Computed values

| crystal | space group | case | experiment | theory | result |
|---|---|---|---|---|---|
| cubic perovskite PbSnO3 | Pm-3m | - | PbSnO3 (Fd-3m): band gap = 2.8 eV (powder, UV-vis diffuse reflectance) | B3LYP | computed band gap 3.3 eV |
| InGaSbAs | P3m1 | - | - | optB88-vdW | enthalpy of formation -0.1 eV atom⁻¹ |
| InGa3Se3S | P3m1 | +2% biaxial strain in the (0001) plane | - | r²SCAN+D3(BJ) | relative change in the (0001) interplanar spacing -1.491 % |
| Pd4C | Pm-3m | - | - | DFT (LDA) | DOS at the Fermi level 0.871 states/eV per atom |